How well do first-principles methods describe YAgSn (P63mc)?

### Lattice constant a
| source | value | notes |
|---|---|---|
| lab | 4.683 Å | polycrystal, X-ray diffraction |
| r2SCAN | 4.706 Å | calculated |
| PBEsol | 4.666 Å | calculated |

### Lattice constant c
| source | value | notes |
|---|---|---|
| lab | 7.372 Å | polycrystal, X-ray diffraction |
| PBEsol | 7.296 Å | calculated |
| r2SCAN | 7.446 Å | calculated |